{"compound": "ZnCdTe2", "space_group": "P-4m2, No. 115", "system": "biaxially strained by +2.4% in the (110) plane, cell otherwise fixed", "method": "bond-order (force field)", "remark": "without LO-TO splitting", "highest optical phonon frequency at Γ [1/cm]": 223}
{"compound": "AlAgCl4", "space_group": "P-42c, No. 112", "method": "PBE", "remark": "without LO-TO splitting", "highest optical phonon frequency at Γ [1/cm]": 483}
{"compound": "β-Si3N4", "space_group": "P63/m, No. 176", "system": "uniaxial strain ε = +1% along [0001]", "experimental value": "unstrained Si3N4 (P63/m): highest zone-centre phonon 1047 cm⁻¹ (Raman)", "method": "PBE", "remark": "without LO-TO splitting", "highest optical phonon frequency at Γ [1/cm]": 1019}
{"compound": "TaAs", "space_group": "I41md", "system": "+3% biaxial strain in the (110) plane, other dimensions held", "experimental value": "unstrained TaAs (non-centrosymmetric body-centred tetragonal, I41md): highest zone-centre phonon 260.9 cm⁻¹ (single crystal, 300 K, polarized Raman scattering)", "method": "PET-OMat-S (machine-learned potential)", "remark": "without LO-TO splitting", "highest optical phonon frequency at Γ [1/cm]": 239}
{"compound": "tetragonal BaTiO3", "space_group": "P4mm", "system": "-2% uniaxial strain along [100]", "experimental value": "unstrained BaTiO3 (P4mm): highest zone-centre phonon 515 cm⁻¹ (single crystal, Raman)", "method": "r²SCAN", "remark": "without LO-TO splitting", "highest optical phonon frequency at Γ [1/cm]": 571}
{"compound": "BiCd2Cl", "space_group": "P-6m2, No. 187", "method": "PET-OMat-S (machine-learned potential)", "remark": "without LO-TO splitting", "highest optical phonon frequency at Γ [1/cm]": 155}
{"compound": "ZnCd2Te3", "space_group": "Imm2, No. 44", "system": "+1.5% [001] uniaxial strain, lateral dimensions fixed", "method": "PBEsol", "remark": "without LO-TO splitting", "highest optical phonon frequency at Γ [1/cm]": 171}
{"compound": "AlGa4As2Sb3", "space_group": "R3m, No. 160", "method": "PET-OMat-S (machine-learned potential)", "remark": "without LO-TO splitting", "highest optical phonon frequency at Γ [1/cm]": 321}